DFT results

| Compound | Symmetry | Theory | Result | experiment |
|---|---|---|---|---|
| chalcopyrite copper indium diselenide | - | MS2 | unit-cell edge length a 5.788 Å; unit cell dimension c 11.640 Å | a = 5.8, c = 11.5 Å (chalcopyrite) |
| orthorhombic strontium indate | Pnma | r²SCAN+D3 | unit-cell edge length a 9.813 Å; b-axis length 3.267 Å; unit cell dimension c 11.496 Å | a = 9.809, b = 3.265, c = 11.449 Å (diffraction, on the paper's own axes) |